Computed values

According to HISS, Au2MnRhS4 (P2/c) (2 + 2 superlattice) (remark: doubtful: the cell isn't fully relaxed) has a net moment of 0.50 μB per atom.
At the DFT-PBEsol level, Fe$_2$PtNi$_3$ (P4/mmm) shows a net moment of 1.22 μB per atom.
At the rev-vdW-DF2 level, NbVTe$_4$ (P$\bar{3}$m1) (m/n superlattice, m = 3, n = 3) shows a net moment of 0.14 μB per atom.
According to DFT-r2SCAN, Ti3Pb (Pm-3n) has a net moment of 0.86 μB per atom.
At the DFT-PBEsol level, Cs$_2$MoI$_3$Br$_3$ (P$\bar{3}$m1) (m/n superlattice, m = 2, n = 2) shows a net moment of 0.22 μB per atom.
At the DFT-HSE06 level, Fe$_6$ScAlN (P4/mmm) (m/n superlattice, m = 2, n = 2) shows a net moment of 1.26 μB per atom.
According to DFT-PBEsol, TiCo$_2$Pt (P4/mmm) has a net moment of 0.40 μB per atom.
According to DSH, GdInO$_3$ (gadolinium indate) (P3m1) (m/n superlattice, m = 1, n = 1) has a net moment of 1.40 μB per atom.
According to rev-vdW-DF2, a 2D form of FeCl$_2$ (ferrous chloride) has a net moment of 1.33 μB per atom.
At the optPBE-vdW level, Cr$_2$HfZrTa$_2$C$_6$ (Pmn2$_1$) (m/n superlattice, m = 2, n = 2) (remark: not the ground state) shows a net moment of 0.34 μB per atom.
At the DFT-HSE06 level, Co$_3$Ni$_3$Pt$_2$ (Pmmn) (m/n superlattice, m = 2, n = 2) shows a net moment of 1.19 μB per atom.
At the DFT-HSE06 level, MgZrCo2Ni2 (Imm2) (1 + 1 superlattice) (remark: doubtful: the cells may be in different spin or electronic states, so their differences needn't come from the stated change) shows a net moment of 0.69 μB per atom.
According to PBEsol+SOC, Eu$_2$HFCl$_2$ (P$\bar{4}$m2) (m/n superlattice, m = 1, n = 1) has a net moment of 2.32 μB per atom.
According to DFT (LDA), Hf$_2$FeIr (Fm$\bar{3}$m) has a net moment of 0.21 μB per atom.
At the optB86b-vdW level, HfFeIr2Co2Ga2 (P-4m2) shows a net moment of 0.48 μB per atom.
At the rSCAN level, L12 FePt3 (Pm-3m) (remark: not the ground state) shows a net moment of 1.25 μB per atom. As measured, Fe0.25Pt0.75 (alloy, Fm-3m) has a saturation moment per atom of 0.94 μB (4.2 K, magnetization).
At the r²SCAN+rVV10 level, SrFeO$_2$ (Cmcm) shows a net moment of 1.00 μB per atom.
According to DFT-PBEsol, LuScMn$_2$Ru$_2$Ge$_4$ (C222) has a net moment of 0.55 μB per atom.
At the DFT-HSE06 level, Co$_2$Cu$_3$Pd$_3$ (Pmmm) (m/n superlattice, m = 1, n = 1) (remark: doubtful: it relaxed to a cell whose proportions differ from the given one's by over 8%) shows a net moment of 0.61 μB per atom.
At the DFT-r2SCAN level, XA-type Fe$_2$CoSi shows a net moment of 1.30 μB per atom. Experiment gives it a saturation moment per atom of 1.3 μB (polycrystal, 1.8 K, SQUID magnetometry).
According to rVV10, a 2D form of Mn$_2$Ga$_2$Se$_5$ (bilayer, parallel stacking, Se above subsurface Se) has a net moment of 1.05 μB per atom.
According to DFT (LDA), TaRuCoAl (F$\bar{4}$3m) has a net moment of 0.09 μB per atom.
At the AM05 level, Fe6AlGa (P4/mmm) (1 + 1 superlattice) shows a net moment of 1.47 μB per atom.
According to DFT-HSE06, a 2D form of Mn$_2$SSe$_2$ has a net moment of 1.60 μB per atom.
According to v2-sregTM, TaCo$_2$Al (Fm$\bar{3}$m) has a net moment of 0.50 μB per atom. Experiment gives it a saturation moment per atom of 0.375 μB.
At the DFT-PBEsol level, MnCu$_4$ZnGa$_2$ (P4/mmm) shows a net moment of 0.40 μB per atom.
According to DFT-r2SCAN, CrTi$_2$HfC$_2$N$_2$ (Cm) (m/n superlattice, m = 4, n = 4) has a net moment of 0.28 μB per atom.
According to DFT (LDA), Pt$_2$NiGa (I4/mmm) has a net moment of 0.05 μB per atom.
At the DFT-r2SCAN level, MnCr (Pm$\bar{3}$m) (m/n superlattice, m = 1, n = 1) (remark: doubtful) shows a net moment of 0.35 μB per atom.
At the BEEF-vdW level, CrMoGe$_2$O$_4$ (R$\bar{3}$m) (m/n superlattice, m = 1, n = 1) shows a net moment of 0.37 μB per atom.
At the DFT-r2SCAN level, MnCu$_2$Ag$_2$ZnAl$_2$ (P4mm) (m/n superlattice, m = 1, n = 1) shows a net moment of 0.49 μB per atom.
At the DFT-r2SCAN level, Sr$_2$RuNbO$_6$ (Fm$\bar{3}$m) shows a net moment of 0.10 μB per atom.